Simulation summary

Within PW91, Bi substituting for Ni in NiS (space group R-3m) (1 in 14) is found to have an electronic density of states near the Fermi level (within about 0.4 eV) of 0.685 states/eV per atom, a total spin moment per cell of 0.005 Bohr magnetons and a maximum atom-resolved spin moment of 0.002 Bohr magnetons. Within HSE06@PBE, the Ca4PSbO(1 0 0) surface (space group I4mm) (9.1 Å thick layer) is found to have a calculated E_g of 0.7 eV. Within PBE, the 2H-AuAlO2(10-10) surface (5.1 Å thick layer) is found to have an average distance from each atom to its closest neighbor of 1.925 Å, a film thickness (nucleus to nucleus) of 4.294 Å and a shortest interatomic distance of 1.834 Å. Within PET-OMAD-S (machine-learned potential), the Heusler LiIrGa2(1 1 0) surface (4.3 Å thick layer) is found to have a surface formation energy of 1.0 J/m². Within r²SCAN+rVV10, face-centered cubic Co is found to have a net spin moment of 1.9 μ_B/atom. In the lab, it shows a saturation moment per atom of 1.7 μB (fcc, bulk phase value). Within LDA, MnS (space group R-3m) is found to have a maximum atom-resolved spin moment of 3.846 Bohr magnetons. Measurements on MnS (α, Fm-3m) find an ordered moment of 5 μB (for Mn, 4.2 K). rock-salt BaTe was studied in PBEsol, where its cell volume per atom equals 42 A^3/atom. In the lab, it shows a volume of 42.62 Å³/atom (diffraction). the PdIr(10-11) surface (space group R-3m) (9.4 Å thick layer) was studied in r²SCAN+SOC, where its electronic density of states near the Fermi level (within about 0.2 eV) equals 1.221 states/eV per atom. The (001) surface of SnGeSi (space group C2/m) (10.6 Å film, hydrogen-capped) was studied in HSE06, where its calculated E_g equals 1.6 eV. Within PBE, CoNiB2 (space group Amm2) is found to have an electronic density of states near the Fermi level (within about 0.4 eV) of 0.488 states/eV per atom. A neutral In-on-Te antisite in In2Ga2Se3Te (space group P3m1) (32-atom cell, from the pure elements) was studied in PBE+D3 (remark: doubtful: it includes the strain energy of another functional's geometry), where its formation enthalpy equals 1.3 eV. Within PBE, a Ga_Pt center in PtPd2 (space group P-3m1) (1 out of 9) (remark: doubtful) is found to have an electronic density of states near the Fermi level (within about 0.4 eV) of 1.330 states/eV per atom. Pb substituting for Zr in HfZrN2 (space group R-3m) (1 in 7) was studied in LDA, where its electronic density of states near the Fermi level (within about 0.4 eV) equals 0.284 states/eV per atom. Within r2SCAN, InAlS3 (space group R3c) is found to have a bulk modulus of 91 GPa. Within PBEsol, Al2In2P2AsSb (space group Pm) is found to have a m_h* (harmonic average over directions) of 0.141 m_e, a highest Γ-point phonon frequency of the simulation cell of 401.3 cm^-1 and a mixing enthalpy with respect to Pm In4P2AsSb and Pm Al4P2AsSb of 12.23 meV/atom. the TaNiAl2(1 0 0) surface (space group I-4m2) (3.8 Å thick layer) was studied in PBE, where its average distance from each atom to its closest neighbor equals 2.538 Å, its film thickness (nucleus to nucleus) equals 2.823 Å and its shortest interatomic distance equals 2.504 Å. Within r²SCAN+D3(BJ), a S_Se center in Ta2Se (space group P4/nmm) (1 out of 8) is found to have an electronic density of states near the Fermi level (within about 0.4 eV) of 0.508 states/eV per atom. alpha-CsCl (space group Pm-3m) was studied in PBE+D3(BJ), where its bulk modulus equals 17 GPa. Measurements on it find a bulk modulus of 18.2 GPa (CsCl type). Within MACE-MPA-0 (machine-learned potential), Ta2VC3 (space group I4/mmm) is found to have a bulk modulus of 334 GPa. the layered hexagonal ScN(11-20) surface (9.2 Å thick layer) was studied in LAK, where its IP equals 3.3 eV. Mg2Sn2SiGeO10 (space group Cm) was studied in r2SCAN, where its density equals 4.955 g/cc, its average distance from each atom to its closest neighbor equals 1.889 Å, its lattice parameter a equals 9.866 Å, its lattice parameter b equals 3.756 Å, its cell length c equals 9.889 Å and its lattice angle β of the conventional cell equals 90.28 deg. Within PBEsol, the Ti3SeS2(0 1 0) surface (space group Cm) (6.5 Å thick layer) is found to have an electronic density of states near the Fermi level (within about 0.2 eV) of 0.781 states/eV per atom. Within PET-OMAD-S+D3(BJ) (machine-learned potential), InGaSSe (space group R3m) is found to have a formation energy from the elements of -0.5 eV atom⁻¹. the ordered Hf0.5Zr0.5(10-10) surface (space group R-3m) (6.4 Å thick layer) was studied in PBE, where its average distance from each atom to its closest neighbor equals 3.005 Å, its film thickness (nucleus to nucleus) equals 5.172 Å and its shortest interatomic distance equals 2.961 Å. Within vdW-DF2, the CuO(1 0 1) surface (space group P42/mmc) (10.1 Å thick layer) is found to have a work function of 5.8 eV. Experiment gives CuO (C2/c) a work function of 5.34 eV (photoemission). A S_P center in CaCuP (space group P63/mmc) (1 out of 8) was studied in r2SCAN (remark: doubtful), where its electronic density of states near the Fermi level (within about 0.4 eV) equals 0.214 states/eV per atom. Within PBE, the ordered Ta0.8Nb0.2C(1 0 0) surface (space group C2/m) (9.1 Å thick layer) is found to have a work function of 4.2 eV. the CaHgSb(10-10) surface (space group P-62m) (6.9 Å thick layer) was studied in PET-OMAD-S (machine-learned potential), where its surface formation energy equals 0.5 J/m². the GaAlO3(11-20) surface (space group R-3) (9.9 Å thick layer) was studied in revPBE+D3(BJ) (remark: doubtful: it includes the strain energy of another functional's geometry), where its surface formation energy equals 2.1 J/m². SiO2 (space group C2) was studied in rSCAN, where its calculated widest gap in the density of states around E_F equals 6.430 eV and its calculated energy separation between the highest filled and lowest empty states equals 6.430 eV. As measured, SiO2 (quartz, P3121) has a band gap of 9.0 eV (approximate). Within PBE, a Ni_Co center (8-fold site) in CoFe (space group C2/m) (8.33% Ni substitution) is found to have an electronic density of states near the Fermi level (within about 0.4 eV) of 0.833 states/eV per atom, a near-E_F spin polarization of -55.78 %, a total spin moment per cell of 51.41 Bohr magnetons and a maximum atom-resolved spin moment of 2.694 Bohr magnetons. Within LDA, the (001) surface of rock-salt NbC (space group Fm-3m) (11.2 Å film) is found to have a work function of 4.0 eV. When NbC (Fm-3m) is measured, the work function is 3.8 eV.